When monoclinic Yb3AgK2S6 (space group No. 12) is calculated with HSE12 (remark: doubtful: a missing or small moment may come from starting with too little spin, or none), the calculated VBM–CBM gap is 0.00 eV.

When orthorhombic PbTe (space group No. 63) is calculated with vdW-DF-C09, the calculated VBM–CBM gap is 0.61 eV. In the lab, PbTe (phase not stated) shows a band gap of 0.31 eV (300 K, at L point).

When tetragonal LiAgBa2Te2F2 (space group No. 115) (+4.5% shear strain between [001] and [100]) is calculated with evGW@r2SCAN, the calculated VBM–CBM gap is 3.68 eV.

We ran r²SCAN on monoclinic ordered Sc0.75Al0.25N (space group No. 11) and found that its calculated VBM–CBM gap is 0.66 eV.

When SrInCuS2Se (space group Cmcm) is calculated with WC, the calculated VBM–CBM gap is 0.27 eV.

We ran sX-LDA on C10H8Br2Cl2N2Pd (space group P-1) (at 0.5 GPa) and found that its calculated VBM–CBM gap is 3.72 eV.

When AgGaO2 (space group Pna21) (+1% biaxial strain in the (100) plane) is calculated with B1WC, the calculated VBM–CBM gap is 1.57 eV. When unstrained AgGaO2 (Pna21) is measured, the band gap is 2.2 eV (powder).

We ran PBEsol+DMFT on TiTe3Se (space group Ama2) (on the lattice of HfTe3Se) and found that its calculated VBM–CBM gap is 0.00 eV.

When cubic Pb6Ir7Y4 (space group No. 229) (-0.5% uniaxial strain along [001]) is calculated with GGA-PBEsol, the calculated VBM–CBM gap is 0.00 eV.

We ran HSE on Ag2Al2SeS3 (space group C2/m) and found that its calculated VBM–CBM gap is 3.31 eV.

When monoclinic NbGeSi2O8 (space group No. 6) is calculated with GGA-PBEsol, the calculated VBM–CBM gap is 0.00 eV.

We ran GGA-PBEsol on tetragonal Al2CdO4 (space group No. 111) (on the lattice of CdGa2O4) and found that its calculated VBM–CBM gap is 1.95 eV.

We ran r²SCAN on rhombohedral CrNa2O4 (space group No. 148) (+1% biaxial strain in the (0001) plane, other dimensions held) and found that its calculated VBM–CBM gap is 3.26 eV.

When monoclinic ordered In0.75Ga0.25TaO4 (space group No. 5) (on the lattice of In3GaV4O16) is calculated with GGA-PBEsol, the calculated VBM–CBM gap is 3.94 eV.

We ran MGGAC on tetragonal PdCo2CrN (space group No. 123) and found that its calculated VBM–CBM gap is 0.00 eV.

We ran M08-SO on tetragonal ordered Mg0.5Cd0.25Zn0.25Te (space group No. 121) (-2% biaxial strain in the (001) plane) and found that its calculated VBM–CBM gap is 3.67 eV.